Simulation summary

- GeScSbSe2Te2 [I-4m2]: DFT-r2SCAN theoretical band gap 0.00 eV
- Sr2HfPbO6 [P4/mmm]: MACE-MPA-0 (machine-learned potential) mean atomic volume 14.9 Å3/atom
- WMoS4 [P-3m1]: DFT-HSE06 theoretical band gap 1.34 eV; vs expt.: WMoS4 (alloy, P63/mmc): band gap 1.4 eV (photoluminescence at ambient conditions)
- Ruddlesden-Popper Sr2HfO4 [I4/mmm], at 4 GPa: mBJ theoretical minimum direct band gap 5.340 eV
- Lu2TaNbO8 [C2]: DFT-r2SCAN mean atomic volume 11.9 Å3/atom
- CuAu-type MgIn, (110)-plane biaxial strain: +2%, cell clamped out of plane: PET-OMat-S (machine-learned potential) (remark: doubtful: it relaxed to a cell whose proportions differ from the given one's by over 8%) lowest zone-center optical phonon frequency (negative if imaginary) 121.9 1/cm
- rock-salt GaAs [Fm-3m]: DFT-PBE aggregate compressional wave velocity VP 4.054 km s⁻¹, S-wave velocity of the polycrystalline material 1.890 km s⁻¹, Debye temperature from elastic constants 234.9 K; vs expt.: GaAs (F-43m): longitudinal speed of sound 5.2 km/s (293 K), transverse speed of sound 3.35 km/s (single crystal, 300 K, piezoelectrically active shear mode), Debye temperature 344 K (0 K)
- Ca2HfRuO6 [C2/m], on the lattice of Sr2HfRuO6: DFT-PBE density of states within about 0.2 eV of the Fermi energy 0.347 states/eV per atom, spin polarization ratio near the Fermi energy -99.95 %, maximum spin magnetic moment on a single atom 1.119 μB
- aluminum diboride (AlB2) [P6/mmm], (10-10)-plane biaxial strain: +2.25%, cell clamped out of plane: WC lowest zone-center optical phonon frequency (negative if imaginary) 257.9 1/cm
- Bi5AsSe3Te3 [P3m1]: RPBE+D3 (remark: doubtful: it includes the strain energy of another functional's geometry) E_form -0.19 eV atom⁻¹
- Al7N2P3As2 [Imm2], [001] axis strained uniaxially by +1%: DFT-PBEsol mean atomic volume 17.6 Å3/atom
- ThAu2Al2 [P4/nmm], -1.5% biaxial strain in the (110) plane: DFT-PBEsol lowest zone-center optical phonon frequency (negative if imaginary) 47.64 1/cm